Calculations on tungsten trisulphide [P4/ncc] with hybrid DFT (HSE06) yield a calculated energy band gap of 1.33 eV.
With PBE+D3+SOC, we obtain for t-tellurium (+2% biaxial strain in the (0001) plane, other dimensions held) a calculated energy band gap of 0.00 eV. Experimentally, unstrained Te (P3121) has a band gap of 0.33 eV (0 K, direct).
With DFT-PBEsol, we obtain for NbWC2 [R-3m] a calculated energy band gap of 0.00 eV.
With RPBE, we obtain for Cu2ScGaO4 [P-3m1] a calculated energy band gap of 0.94 eV.
Calculations on YAlSi2O7 [C2/m] (on the lattice of YScSi2O7) with hybrid DFT (HSE06) yield a calculated energy band gap of 5.65 eV.
With HSE06@PBE, we obtain for NaLiMg2F6 [Amm2] (+1% biaxial strain in the (100) plane) a calculated energy band gap of 9.31 eV.
With PBE0, we obtain for ordered LiCl0.5I0.5 [P3m1] a calculated energy band gap of 5.57 eV.
Calculations on indium(III) phosphide with DFT (LDA) yield a calculated energy band gap of 0.51 eV. In the lab, InP (F-43m) shows a band gap of 1.3 eV (sphalerite).
Calculations on sodium germanate [Cmc21] with DFT (r2SCAN) yield a calculated energy band gap of 3.70 eV.
Calculations on Sn5MgO6 [P4mm] (+0.8% biaxial strain in the (001) plane) with PBE0@PBE yield a calculated energy band gap of 1.67 eV.
Calculations on Cs2AuInCl6 [Pmn21] with HSE06@PBE yield a calculated energy band gap of 2.02 eV.
With r²SCAN0, we obtain for zinc-blende magnesium sulphide a calculated energy band gap of 5.60 eV.
With PBE0@PBE, we obtain for chalcopyrite AGSe [I-42d] a calculated energy band gap of 1.90 eV. When it is measured, the band gap is 1.8 eV (powder, optical band gap).
With TPSS, we obtain for SrAl2HfO6 [R32] a calculated energy band gap of 3.91 eV.
With DFT-PBEsol, we obtain for hexagonal PtSn (+2% uniaxial strain along [1-100]) a calculated energy band gap of 0.00 eV. Experiment gives unstrained PtSn (B8_1, P63/mmc) a band gap of 0 eV (a metal, no gap).
With hybrid DFT (HSE06), we obtain for a 2D sheet of HfTiS2Se2 (remark: doubtful: the step to a band edge, which was taken from another method's bands, may not hold here) a calculated energy band gap of 0.63 eV.